Simulation summary

Q: What does DFT-r2SCAN give for Mg6TiSe8 [Fm-3m]?
A: The E_form is -1.41 eV atom⁻¹.

Q: What does DFT-PBEsol give for HgHF [P4/nmm, no. 129]?
A: The E_form is -0.39 eV atom⁻¹.

Q: What does MACE-MPA-0 (machine-learned potential) give for Ta2AlSe2 [R-3m, no. 166] (remark: doubtful: it includes the strain energy of another functional's geometry)?
A: The E_form is -0.42 eV atom⁻¹.

Q: What does PET-OMAD-S (machine-learned potential) give for In4SnSb2Se [Ama2, no. 40]?
A: The E_form is -0.11 eV atom⁻¹.

Q: What does DFT-r2SCAN give for SnC12Si [R3m, no. 160]?
A: The E_form is 0.70 eV atom⁻¹.

Q: What does BLYP give for Sr2PbSnO [P4/mmm, no. 123]?
A: The E_form is -1.32 eV atom⁻¹.

Task: estimate the DFT-r2SCAN result for AuCuPdSn [Ama2, no. 40].
Answer: E_form -0.18 eV atom⁻¹

Task: estimate the TM result for NbMnRuGa [F-43m, no. 216] (remark: doubtful: it includes the strain energy of another functional's geometry).
Answer: E_form -0.35 eV atom⁻¹

Q: What does PET-OMat-S (machine-learned potential) give for Rh3P2 [P-4m2, no. 115]?
A: The E_form is -0.69 eV atom⁻¹.

Q: What does DFT-PBEsol give for Sc2OsCu [P4/mmm, no. 123]?
A: The E_form is -0.38 eV atom⁻¹.

In the lab, Cu2ZnSnSe4 (I-4) shows a formation enthalpy of -391.91 kJ/mol (298 K, calorimetry from elements).
Q: What does DFT-PBEsol give for kesterite-type Cu2ZnSnSe4?
A: The E_form is -0.37 eV atom⁻¹.

Experimentally, Ni3In (P63/mmc) has a formation enthalpy of -46.93 kJ/mol (298.15 K, experimental value quoted from Schmid).
Task: estimate the RPA@PBEsol result for Ni3In [P63/mmc] (remark: doubtful: it includes the strain energy of another functional's geometry).
Answer: E_form -0.09 eV atom⁻¹